Simulation summary

Formula  Symmetry  Case  Functional  Calculated electronic band gap [eV]  experiment
Ta2NbP3  R32  -  DFT (r2SCAN)  0.00  -
Cs2TlCl5(100) slab  I4mm  d_slab = 15.4 Å  hybrid DFT (HSE06)  3.61  -
Pt2SeSO8  Amm2  -  hybrid DFT (HSE06)  1.62  -
NbVP8  C2  -  DFT (r2SCAN)  0.00  -
LaRhP(110) slab  I41md  d_slab = 4.3 Å  r²SCAN+SOC  0.00  bulk LaRhP (I41md): band gap = 0 eV (a metal, no gap)
Pt4Se3S  P-1  -  HLE17  0.20  -
K2LiBP2  C2/m  -  DD-r²SCANH  3.00  -
Rb2AgNbS4(010) slab  Fddd  d_slab = 10.1 Å  rev-vdW-DF2  1.38  -
La2BiTe(101) slab  I41/amd  d_slab = 11.6 Å  DFT-PBEsol  0.00  -
Ge4Te3Se  Pm-3m  -  r²SCAN+rVV10  0.00  -
Cd3ZnS2Te2(11-20) slab  P3m1  d_slab = 4.3 Å  DFT (r2SCAN)  2.80  -
Ta6Nb5(100) slab  C2/m  d_slab = 17.6 Å  r²SCAN+rVV10  0.00  -
Ti4Rh4As3P  P-43m  -  hybrid DFT (HSE06)  1.69  -
Y5InSe4(110) slab  I4/m  d_slab = 12.9 Å  hybrid DFT (HSE06)  0.00  -
BeCd4S2Te3  Cm  -  PBE0  1.59  -
AlInGa6Te6S2  Cm  -  r²SCAN+D3(BJ)  0.82  -
NbPtGe(010) slab  P21/m  d_slab = 5.8 Å  DFT-PBEsol  0.00  bulk NbPtGe (Pnma): band gap = 0 eV (metallic, no gap)
SrBiO3  -  thin film exposing the (11-20) face, film thickness ~12 Å, plane indexed on the ordered lattice  HISS  2.13  -
YPd7Si2(100) slab  I4/mmm  d_slab = 6.0 Å  HSE12  0.00  -
strontium orthosilicate(010) slab  Fddd  d_slab = 5.1 Å  HISS  4.79  -
Al2SiSe(110) slab  I-42d  d_slab = 4.0 Å  hybrid DFT (HSE06)  1.91  -
MgPbSnSe3(11-20) slab  P3m1  d_slab = 4.1 Å  WC  1.82  -
Mg2Si  Pnma  (010) surface, 4.2 Å film  DFT (LDA)  0.00  bulk Mg2Si (antifluorite, Fm-3m): band gap = 0.78 eV (indirect, extrapolated to 0 K, electrical measurements)
PdAgSn2  -  thin film exposing the (11-20) face, t ≈ 10 Å, outermost Sn atoms replaced with Ga  optB88-vdW  0.00  -
Ti4N5(100) slab  I4/m  d_slab = 13.2 Å  hybrid DFT (HSE06)  0.00  -
Mn3P(110) slab  I-4  d_slab = 12.4 Å  PBEsol+DMFT  0.00  bulk Mn3P (I-4): band gap = 0 eV (a metal, no gap)
magnesium telluride(100) slab  P42/mnm  d_slab = 11.6 Å  hybrid DFT (HSE06)  3.42  bulk MgTe (phase not stated): band gap = 3.5 eV (approximate value)
BaRh2GeP  I4mm  (100) surface, 4.0 Å film  vdW-DF3-opt1  0.00  -
Sc2Cu6Ge  C2/m  -  DFT (r2SCAN)  0.00  -
Sn2ZnO3  Pmn21  -  HSE12  1.89  -
Zr2Ti2C3(010) slab  C2/m  d_slab = 4.8 Å  hybrid DFT (HSE06)  0.00  -
CoPd3Ni4  I4/mmm  -  hybrid DFT (HSE06)  0.00  -